Computed values

K2TlCrF6 (space group Fm-3m) by GGA-PBE -> lattice parameter along the a axis 9.087 Å, theoretical density 3.971 g cm⁻³, nearest-neighbor distance averaged over all atoms 2.260 Å
wurtzite GaN (space group P63mc) by GFN1-xTB (tight binding) -> C44 42.47 GPa, Poisson's ratio (Voigt–Reuss–Hill average) 0.271, empirically predicted hardness H_V 7.992 GPa, longitudinal wave speed c_L in a polycrystal 5.601 km/s, speed of sound (shear waves, polycrystal) 3.141 km/s, elastic Debye temperature θ_D 443.1 K [observed: C44 105 GPa (wurtzite, single crystal, bulk), Poisson's ratio 0.183 (298 K), Vickers hardness 12 GPa, longitudinal speed of sound 8 km/s (wurtzite), transverse speed of sound 4.44 km/s (from the single-crystal elastic constants), Debye temperature 600 K (298 K)]
CoAgMgSb (space group Pmn21) by GGA-PBE -> net spin moment 0.06 μB/atom
GeS, free-standing 2D crystal by HSE -> calculated lowest direct bandgap 1.915 eV
HfGe2Si3N8 (space group Cm), uniaxially strained by +0.8% along [001] by GGA-PBEsol -> longest Hf–neighbour distance in the first coordination sphere 2.128 Å, ⟨ε_⊥⟩ -0.153 %
MgI2O6 (space group P3) by PBE+D3(BJ) -> volume 14.1 Å3/atom
AuSbSn2O6 (space group Pmm2) by HSE06@PBE -> calculated electronic band gap 1.48 eV
GaAl (space group R-3m), -3% biaxial strain in the (0001) plane, other dimensions held by GGA-PBEsol (remark: doubtful: the k-mesh, or the interpolation on it, may be too coarse) -> elastic strain energy 15.92 meV atom⁻¹, average in-plane stress (tensile positive) -5.027 GPa
CdZnSe2 (space group R3m) by GGA-PBEsol -> lowest Γ-point phonon frequency excluding acoustic modes (imaginary reported as negative) 39.78 cm-1
zinc-blende InAs (space group F-43m), uniaxial ε_[111] = +2%, ε_⊥ = 0 by PET-MAD-S 1.6+D3(BJ) (machine-learned potential) (remark: without LO-TO splitting) -> maximum zone-center phonon frequency (no LO-TO splitting) 206 cm-1 [observed: unstrained InAs (zinc blende, F-43m): highest zone-centre phonon 217.3 cm⁻¹ (300 K, Raman)]
Ge2AlTaO6 (space group P4/mmm), keeping the Sn2AlTaO6 lattice by GGA-PBEsol -> calculated lowest direct bandgap 1.212 eV
Mg3ZnO4 (space group P4/mmm), under an applied pressure of 5 GPa by PBE0+D3(BJ)-ATM -> calculated electronic band gap 5.44 eV
WMoSe2Te2 (space group Pm) by rev-vdW-DF2 -> E_form -0.30 eV/atom
Ti2NbVO8 (space group Pmmm), (001) in-plane biaxial strain of -1.5% by PET-OMat-S (machine-learned potential) -> volume 10.9 Å3/atom
Cd4SSe2Te (space group Pm) by HSE -> calculated electronic band gap 1.39 eV
MoAs (space group I41md) by SCAN -> DOS within ~0.2 eV of E_F 0.639 states/eV per atom, mean magnitude of the group velocity on the Fermi surface 3.670 10⁵ m/s
SnSi7 (space group P-43m), (001) in-plane biaxial strain of -1% by PBE0 -> calculated lowest direct bandgap 1.467 eV
SbGa2P2As (space group Imm2), -2% biaxial strain in the (100) plane by GGA-PBE -> DOS within ~0.2 eV of E_F 0.171 states/eV per atom, elastic strain energy 7.785 meV atom⁻¹, average in-plane stress (tensile positive) -2.598 GPa
WHfSi2O8 (space group Imm2), +2% biaxial strain in the (001) plane, other dimensions held by GGA-PBEsol -> elastic strain energy 11.74 meV atom⁻¹, average in-plane stress (tensile positive) 9.633 GPa
YScAl2As4 (space group R-3m) by r²SCAN -> DOS within ~0.4 eV of E_F 0.203 states/eV per atom
In3AlP3Bi (space group Amm2) by GGA-PBE -> theoretical density 5.783 g cm⁻³, nearest-neighbor distance averaged over all atoms 2.642 Å, lattice parameter along the a axis 4.152 Å, cell length b 10.29 Å, lattice parameter c 9.051 Å, average of the 6 shortest interatomic distances from the Bi site 3.118 Å
CdS (space group P63/mmc) by MACE-MPA-0+D3(BJ) (machine-learned potential) -> volume 20.1 Å3/atom [observed: CdS (F-43m): volume 24.81 Å³/atom (diffraction)]
Zn2SSe (space group P3m1), +3% biaxial strain in the (0001) plane by GGA-PBE -> elastic strain energy 14.59 meV atom⁻¹, average in-plane stress (tensile positive) 3.495 GPa
WSeTe, free-standing 2D crystal, biaxial strain ε_∥ = +4.5% by r²SCAN -> calculated electronic band gap 0.71 eV
MgCd3Te4 (space group Amm2) by GGA-PBEsol -> electron effective mass 0.08 m_0
Mn2PdZn (space group P4/mmm), -0.5% biaxial strain in the (001) plane by GGA-PBE -> volume 14.6 Å3/atom
ZnTe (space group P63mc) by GGA-PBE -> calculated lowest direct bandgap 1.351 eV [observed: ZnTe (zincblende, F-43m): band gap 2.3 eV]
CoNiGeSi (space group Pmc21) by GGA-PBEsol -> volume 12.3 Å3/atom
FeBr2, free-standing 2D crystal by GGA-PBEsol -> DOS within ~0.2 eV of E_F 0.837 states/eV per atom, spin polarisation near the Fermi level -100 %, highest spin magnetic moment among all atomic sites 3.368 μB
SiO2 (space group Imma), (100) in-plane biaxial strain of -0.8% by revPBE+D3(BJ) (remark: doubtful) -> hole effective mass (harmonic mean over directions) 1.937 m_0
TiSiO4 (space group C2), (001) in-plane biaxial strain of +1% by HSE06+D3(BJ)-ATM -> calculated electronic band gap 5.59 eV
Ta2WMoSe8 (space group Pmm2) by AM05 (remark: doubtful: it includes the strain energy of another functional's geometry) -> E_form -0.71 eV/atom